Computed values

| formula | space group | case | experiment | method | remark | computed minimum direct energy gap [eV] |
|---|---|---|---|---|---|---|
| Ba6Al4B14O33 | P-1 | - | - | DFT-PBE | - | 4.54 |
| Li4GeS4 | Pnma | - | band gap = 4.13 eV (orthorhombic) | B3LYP | - | 4.08 |
| Cs2AgF4 | Cmce | - | - | AM05 | - | 1.12 |
| NdVO4 | I41/amd | on the r2SCAN structure | optical gap = 3.72 eV (zircon, single crystal, 298 K, direct, optical absorption) | LC-ωPBE | 4f levels left out | 9.99 |
| beta-GeS2 | - | geometry: r2SCAN-rVV10 | - | HSE06 with spin-orbit coupling | - | 3.47 |
| B1 LiCl | - | - | band gap = 9.4 eV (rock salt, mostly low-temperature values) | B3LYP | - | 7.98 |
| cesium zinc tin selenide Cs2ZnSn3Se8 | P2_12_12_1 | - | band gap = 2.12 eV (orthorhombic) | DFT-PBE | it relaxed far from the starting structure | 1.26 |
| Ba4B11O20F | Cmc2_1 | r2SCAN-optimized structure | - | DD-r2SCANH with spin-orbit coupling | - | 8.80 |
| K2Te | Fm-3m | on the r2SCAN+rVV10 structure | - | PBE0 | - | 3.71 |
| Na2ZnSn2S6 | Fdd2 | - | band gap = 2.71 eV (orthorhombic) | revPBE | - | 1.72 |
| Sb2O5 | C2/c | - | - | B3LYP | - | 2.40 |
| CdCl2-type NiI2 | - | - | NiI2 (P-3m1): band gap = 2.3 eV (film, 1 layer, scanning tunnelling spectroscopy) | B3LYP | it relaxed far from the starting structure | 2.63 |
| thenardite-type Cd2SiO4 | - | - | - | B3LYP | - | 3.51 |
| alpha-NaFeO2-type BiKSe2 | - | - | BiKSe2 (alloy, Fm-3m): band gap = 0.84 eV (diffuse reflectance) | B3LYP | - | 2.41 |
| Na2Zn3Se4O12 | C2/c | - | - | HSEsol | - | 5.32 |
| Sn2Ta2O7 | Fd-3m | - | - | PBE0 | - | 3.20 |
| KInTe2O6 | Pnma | - | - | revPBE+D3 | - | 2.89 |
| cubic ZnSe | - | r2SCAN-optimized structure | band gap = 2.58 eV (298 K, direct) | DD-RSH-CAM with spin-orbit coupling | - | 2.91 |
| chalcopyrite FeAgSe2 | I-42d | - | - | BLYP | - | 0.44 |
| yttrium molybdenum oxide Y2Mo4O15 | P2_1/c | r2SCAN-optimized structure | - | mTASK | - | 4.41 |
| cesium yttrium mercury selenide CsYHgSe3 | Cmcm | geometry: r2SCAN-rVV10 | band gap = 2.54 eV (orthorhombic, single crystal, (001) face, measured on (001) crystal face) | QSGW with the vertex | - | 3.06 |
| wolframite-type TaInO4 | - | r2SCAN-optimized structure | - | QSGW with the vertex | - | 6.72 |
| rock-salt NaF | Fm-3m | r2SCAN-optimized structure | band gap = 11.5 eV | r2SCANh | - | 8.33 |
| monazite LaPO4 | - | r2SCAN-optimized structure | band gap = 8.7 eV | G₀W₀@HSE06 | - | 9.86 |
| cubic Cu3N | - | r2SCAN-optimized structure | Cu3N (Pm-3m): smallest direct gap = 1.77 eV (direct Tauc gap, N-rich film sputtered in N2+Ar at 3.5 Pa, surface oxidised, transmission) | HISS | - | 1.96 |
| stannite-type SnCoCu2S4 | - | r2SCAN-optimized structure | - | G₀W₀@HSE06 | - | 1.46 |
| P2Se5 | P21/c | - | - | rVV10 | - | 0.87 |
| cubic CaRbF3 | - | - | band gap = 10.8 eV (perovskite, impurity luminescence excitation spectrum) | r2SCANh | - | 8.58 |
| PbAg7P3S12 | P2_1/c | - | - | PBE+D3 | - | 1.63 |
| CdI2-type GeI2 | - | - | band gap = 2.59 eV (optical measurement) | B3LYP | it relaxed far from the starting structure | 3.66 |
| sodium titanium oxide Na2Ti3O7 | P2_1/m | r2SCAN-optimized structure | optical gap = 3.7 eV (pristine, undoped, UV-vis diffuse reflectance) | DD-RSH-CAM | - | 6.52 |
| rock-salt BaSe | Fm-3m | - | smallest direct gap = 3.66 eV (NaCl type, single crystal, 2 K, direct gap at X point) | DFT-HSE06 | - | 3.06 |